Crystal  Space group  Case  Theory  Result  observed
Zn5MgSTe3Se2  #6  -  GLLB-SC  calculated direct band gap 1.917 eV  -
Al6InSb7  #146  fixed InGa6Sb7 cell  HSEsol  calculated direct band gap 1.993 eV; reciprocal of the direction-averaged inverse hole effective mass 0.184 m_0  -
gallium(II) sulfide (GaS)  #166  [11-20] axis strained uniaxially by -1.2%  B3PW91  calculated direct band gap 3.080 eV  GaS (3-layer polytype, R-3m): band gap 2.55 eV (film, room-temperature photoluminescence)
Cu2SrO2  #141  -  PBEsol+U+D3(BJ)  calculated direct band gap 2.031 eV  optical gap 3.3 eV (tetragonal, direct, approximate)